Simulation summary

With PBEsol0, we obtain for Cd2HgS3 (P3m1, trigonal) (+2% biaxial strain in the (0001) plane, other dimensions held) a computed energy band gap of 1.79 eV.
Calculations on HfSi2C2Sn (P3m1, trigonal) with MACE-MPA-0 (machine-learned potential) (remark: without LO-TO splitting) yield a top zone-centre optical mode of 742 cm-1.
Calculations on B1 CdO with PET-OMat-S (machine-learned potential) yield a modulus of rigidity (Hill average) of 42.27 GPa, an E_Hill of 113.8 GPa, a second-order elastic constant C11 of 174.8 GPa, a second-order elastic constant C12 of 96.50 GPa, a second-order elastic constant C44 of 44.48 GPa and a νH of 0.345.
Calculations on ordered Cd0.5Zn0.5S0.5Se0.5 (P3m1, trigonal) with GGA-PBE yield a lowest ω_opt(Γ) (< 0 if imaginary) of 29.59 cm-1.
With GGA-PBEsol, we obtain for MnAl2Te4 (Fmm2, orthorhombic) a maximum spin magnetic moment on a single atom of 3.991 μ_B.
Calculations on Bi2PCl (P3m1) with DFT-LDA yield a formation energy of -0.18 eV per atom.
With GGA-PBEsol, we obtain for cubic BaZrO3 (Pm-3m, cubic) (at 8 GPa, started as R3m) a mean atomic volume of 14.1 A^3/atom. Experimentally, BaZrO3 (Pm-3m) at ambient pressure has a volume of 14.73 Å³/atom (diffraction).
Calculations on SrNi3Cr4O12 (Im-3, cubic) with PBE+U yield a formation energy of -1.88 eV per atom.
With MACE-MPA-0 (machine-learned potential), we obtain for Fe2PdNi (P4/mmm, tetragonal) a mean atomic volume of 12.7 A^3/atom.
With DFT-LDA, we obtain for 2H β-GaSe a computed minimum vertical band gap of 0.787 eV. In experiments on it, the smallest direct gap is 1.97 eV (powder, diffuse reflectance).
With LDA (VWN), we obtain for 4H-GeC (P6_3mc, hexagonal) (started as P63mc (form 2)) a computed minimum vertical band gap of 3.106 eV.
With PBE+D3(BJ), we obtain for MoReS2Se2 (P-6m2, hexagonal) an electronic density of states near the Fermi level (within about 0.2 eV) of 0.384 states/eV per atom.
With GGA-PBEsol, we obtain for YRe2SiC (Cmcm, orthorhombic) a lattice parameter a of 3.914 angstrom, a unit-cell edge length b of 10.79 angstrom, a lattice parameter c of 7.230 angstrom, a density of 10.91 g cm⁻³, an average distance from each atom to its closest neighbor of 2.190 angstrom and a smallest first-neighbour distance of carbon of 1.931 angstrom.
Calculations on CaCu2O2 (I4_1/amd, tetragonal) with GGA-PBE (remark: without LO-TO splitting) yield a top zone-centre optical mode of 601 cm-1.
With MACE-MPA-0+D3(BJ) (machine-learned potential), we obtain for ordered In0.75Ga0.25S (P3m1, trigonal) a modulus of rigidity (Hill average) of 21.65 GPa, an E_Hill of 53.18 GPa, a second-order elastic constant C11 of 79.29 GPa, a second-order elastic constant C12 of 27.62 GPa, a second-order elastic constant C13 of 5.37 GPa and a second-order elastic constant C33 of 64.46 GPa.
Calculations on V2TaNbC4 (C2/m) with GGA-PBEsol yield a mean bond length between the Nb site and its 6 nearest neighbours of 2.194 angstrom.
With r2SCAN meta-GGA, we obtain for CrNiSiO5 (C2/c, monoclinic) a net magnetic moment μ of 0.50 Bohr magnetons per atom.
With r2SCAN meta-GGA, we obtain for Fe2Pb3O8 (C2, monoclinic) a net magnetic moment μ of 0.63 Bohr magnetons per atom.
Calculations on YSc2InN4 (I-4m2, tetragonal) (+2.25% biaxial strain in the (001) plane) with GGA-PBEsol yield an energy difference ΔE with respect to the unstrained lattice of 12.99 meV/atom and an average of the two in-plane principal stresses (tension taken as positive) of 7.267 GPa.
With GGA-PBEsol, we obtain for NbAs (I4_1md, tetragonal) (+1% biaxial strain in the (110) plane) a strain along the (110) plane normal of -0.396 %.
With GGA-PBEsol, we obtain for BaSbCl (Cc) (remark: without LO-TO splitting) a top zone-centre optical mode of 159 cm-1.
With GW (G0W0 from PBE), we obtain for GaAlO3 (R3m, rhombohedral) (+1.6% biaxial strain in the (11-20) plane) a computed minimum vertical band gap of 4.910 eV. Measurements on GaAlO3 (alloy, R-3c) find a band gap of 6.45 eV (film, XPS energy-loss onset).
With GGA-PBE, we obtain for PbMgO2 (P4/nmm, tetragonal) an electron effective mass m* of 0.32 m_e.
Calculations on Bh CoPt (P-6m2) with GGA-PBEsol yield a lattice parameter a of 2.680 angstrom, a lattice parameter c of 4.202 angstrom, a density of 16.13 g cm⁻³, an average distance from each atom to its closest neighbor of 2.609 angstrom, a smallest first-neighbour distance of cobalt of 2.609 angstrom and a largest Co–ligand distance in the first coordination shell of 2.680 angstrom. Experiment gives CoPt (phase not stated) a density of 15.7 g/cm³ (X-ray density).